DFT results

* orthorhombic WMo2TaSe8 (Pmm2): MACE-MPA-0 (machine-learned potential) (remark: doubtful: it includes the strain energy of another functional's geometry) formation energy from the elements -0.7 eV atom⁻¹
* orthorhombic ZnIr3 (Imm2), (100)-oriented surface, 4.1 Å slab: PET-OMat-S (machine-learned potential) surface energy γ 2.3 J/m2
* IrCo4Ni3 (P3m1): MACE-MPA-0 (machine-learned potential) min. optical phonon freq. at Γ (imag. as negative) 49.34 cm^-1
* tetragonal LaOBr (lanthanum oxybromide) (P4/nmm): HSE06 hybrid DFT (remark: doubtful: it relaxed to a cell whose proportions differ from the given one's by over 8%) cell volume per atom 23 Å^3/atom [measured: volume = 21.31 Å³/atom (diffraction)]
* TiVO4 (Pmc21): SevenNet-0 (machine-learned potential) (remark: without LO-TO splitting) highest optical phonon frequency at Γ 915 cm^-1
* orthorhombic CdCu2SiS2Se2 (Fmm2), (110)-oriented surface, 13.9 Å slab: r2SCAN meta-GGA ⟨dNN⟩ 2.268 Å, film thickness measured between the outermost atomic centers 13.73 Å, minimum atomic pair distance r_min 2.044 Å
* Ta3Ti2VC6 (P-1), Sn substituting for Ta (site 2 of 2), 1 in 6: HSE06 hybrid DFT density of electronic states g(E) within roughly 0.4 eV on either side of the Fermi level 0.297 states/eV per atom
* rhombohedral Pd4Sc2LaMg (R-3m), (11-20)-oriented surface, 11.4 Å slab: BEEF-vdW density of electronic states g(E) within roughly 0.2 eV on either side of the Fermi level 0.740 states/eV per atom
* trigonal CdI2 (cadmium(II) iodide) (P-3m1): PBEsol+D3(BJ) calculated E_gap 2.3 eV [measured: CdI2 (phase not stated): band gap = 3.48 eV]
* Au2MgCa, thin film exposing the (10-10) face, ca. 9 Å thick, in the ordered crystal's own setting, outermost Au sites occupied by Pd: HSEsol calculated E_gap 0.0 eV
* monoclinic Rh3MgB (C2), Cu substitutional on Mg (CuMg), 1 out of 6: r2SCAN+SOC density of electronic states g(E) within roughly 0.4 eV on either side of the Fermi level 0.645 states/eV per atom
* orthorhombic LiCs2Sb (Cmcm): PET-MAD-S 1.6+D3(BJ) (machine-learned potential) isotropic shear modulus μ (Hill approximation) 7.26 GPa, Young's modulus (Voigt–Reuss–Hill average) 18.44 GPa, Poisson's ratio (Voigt–Reuss–Hill average) 0.269, longitudinal sound speed in the polycrystalline material 2.434 km/s, polycrystalline transverse sound velocity 1.368 km/s, θD^el 130.2 K
* tetragonal Pd9ZrHf2 (P4/mmm), neutral H interstitial (H_i), supercell size: 24 atoms: DFT (PBEsol) (remark: doubtful: the average over energy may be far from the value at the Fermi level itself, and can even change the other way) density of electronic states g(E) within roughly 0.4 eV on either side of the Fermi level 0.315 states/eV per atom
* trigonal NiPd3Co2 (P3m1), (11-20)-oriented surface, 7.9 Å slab: r2SCAN meta-GGA vacuum work function 4.6 eV
* L12 SnPd3, Mn substitutional on Sn (MnSn), 1 out of 8: optB86b-vdW (remark: doubtful: the moment doesn't fit the electron count, so bands are partly filled on this k-mesh) net spin magnetic moment per cell 5.236 Bohr magnetons, largest local magnetic moment (spin contribution) 3.994 Bohr magnetons
* rhombohedral AlInO3 (R3c), (11-20)-oriented surface, 10.3 Å slab: HISS VBM depth below vacuum 8.2 eV
* TaPt2Si3, (010) film, about 9 Å thick (on the ordered crystal's own axes), with Hf for the outermost Ta: r2SCAN meta-GGA vacuum work function 4.0 eV
* tetragonal RuMo2V3 (P4/mmm): r2SCAN meta-GGA formation energy from the elements -0.2 eV atom⁻¹
* hexagonal Zn6La2Ge3 (P-62m): HSE06 hybrid DFT density of electronic states g(E) within roughly 0.4 eV on either side of the Fermi level 0.117 states/eV per atom
* trigonal AgAlS2 (silver aluminium sulfide) (P3m1), Hg substitutional on Al (HgAl), 1 out of 9: HSE06 hybrid DFT (remark: doubtful: it includes the strain energy of another functional's geometry) energy of substitution 4.5 eV
* rhombohedral Rh3Ca2P (R-3m), Ni substitutional on Rh (NiRh), 1 out of 12: DFT-LDA (remark: doubtful: it includes the strain energy of another functional's geometry) energy of substitution 0.4 eV
* NiAs-type MgTe (P63/mmc), Cl substituting for Te, 1 in 36: r2SCAN+rVV10 (remark: doubtful: it includes the strain energy of another functional's geometry) energy of substitution -0.2 eV
* rhombohedral Ga3InP3As (R3m), Si substitutional on As (SiAs), 1 out of 4: r2SCAN+rVV10 energy of substitution 1.4 eV
* tetragonal Ga2ZrHf (I-4m2), (100)-oriented surface, 9.6 Å slab: DFT (PBEsol) vacuum work function 3.9 eV
* cubic IrTaSi (F-43m), Ge substitutional on Si (GeSi), 1 out of 16: HSE06 hybrid DFT calculated largest eigenvalue gap in the neighborhood of the Fermi level 1.443 eV, calculated energy gap between occupied and unoccupied states 1.443 eV
* BaRhSbO6 (P312), S substituting for O, 16.7% S: vdW-DF-cx calculated largest eigenvalue gap in the neighborhood of the Fermi level 1.384 eV, calculated energy gap between occupied and unoccupied states 0.000 eV
* monoclinic Ag2Au6Mn (C2/m), (100)-oriented surface, 8.6 Å slab: r2SCAN meta-GGA (remark: doubtful) electron spin polarization in an energy window around EF 0.24 %
* tetragonal Hf2CN (P4/nmm), (100)-oriented surface, 8.0 Å slab: HSE03+SOC density of electronic states g(E) within roughly 0.2 eV on either side of the Fermi level 0.329 states/eV per atom
* triclinic In3AsSb2 (P1), Mg substitutional on In (MgIn) (next to 3 As, 2 In and 1 Sb), 1 out of 18: DFT (PBEsol) unit cell dimension a 4.320 Å, b lattice parameter 4.323 Å, lattice parameter c 8.499 Å, average distance from the impurity site to the 6 nearest atoms 2.928 Å, volume change per atom 0.168 %
* orthorhombic ZnSrBaAs2 (Cmc2_1), neutral antisite Sr on the Ba sublattice (SrBa), 30 atoms per supercell, pure elements as reference: vdW-DF-C09 (remark: doubtful: it includes the strain energy of another functional's geometry) formation energy 0.2 eV
* SrCuCrAs2 (I-4m2), (100) surface, 8.0 Å film: DFT (PBEsol) surface energy γ 0.9 J/m2
* tetragonal Al4Ni3Pt (I4/mmm), (100)-oriented surface, 8.2 Å slab: r2SCAN meta-GGA density of electronic states g(E) within roughly 0.2 eV on either side of the Fermi level 0.438 states/eV per atom